Computed values

Crystal & Space group & Case & Theory & Energy of formation [eV per atom] & observed \\
\hline
Ru$_2$VSb & No. 225 & - & r²SCAN & -0.22 & - \\
Li$_8$Mn$_3$GeO$_9$ & No. 157 & - & r2SCAN+U & -2.03 & - \\
MgRu$_2$O$_5$ & No. 2 & - & r²SCAN & -1.54 & - \\
ThFe$_2$B$_2$ & No. 65 & - & r²SCAN & -0.19 & - \\
LaYIn2 & Fm-3m & - & r²SCAN & -0.62 & - \\
Cr$_2$V$_2$O$_2$(BO$_4$)(PO$_4$) & No. 5 & - & r²SCAN & -2.51 & - \\
CuInO & P3 & - & r²SCAN & -0.98 & - \\
Rb$_4$Ba$_6$Ni$_5$Ir$_5$O$_{30}$ & No. 166 & - & r²SCAN & -1.62 & - \\
NiGaTe$_2$ & No. 164 & - & r2SCAN+rVV10 & -0.26 & - \\
Cu2HfO3 & P-1 & - & r²SCAN & -2.05 & - \\
α-TiO & C2/m & - & r²SCAN & -2.75 & formation enthalpy = -542.6 kJ/mol (298 K, Kubaschewski thermochemical tables) \\
Ag$_4$RuO$_5$ & No. 2 & - & r²SCAN & -0.46 & - \\
ScTa$_6$Ge & No. 2 & - & r²SCAN & -0.19 & - \\
HfTiMnC & No. 107 & - & r²SCAN & -0.53 & - \\
MgInO2 & R-3m & - & r²SCAN & -2.04 & - \\
Cs$_3$Ag$_3$Bi$_2$ & No. 64 & - & r²SCAN & -0.31 & - \\
B$_4$N$_4$Se$_3$ & No. 3 & - & r²SCAN & -0.99 & - \\
RbFe$_3$Mo$_2$O$_{11}$ & No. 150 & - & r2SCAN+U & -1.82 & - \\
Ac$_2$CoN$_2$ & No. 139 & - & r²SCAN & -0.99 & - \\
Ir$_2$Sb$_3$O$_4$ & No. 14 & NSP calculation & r2SCAN+rVV10 & -0.87 & - \\
Nb$_3$Cr$_2$In & No. 2 & - & r²SCAN & 0.02 & - \\
TaFe$_4$ & No. 139 & - & r²SCAN & -0.01 & - \\
Na3BO3 & Cmcm & - & r²SCAN & -2.10 & - \\
Sr$_3$Er$_2$Ru$_{12}$O$_{36}$ & No. 166 & - & r²SCAN & -1.63 & - \\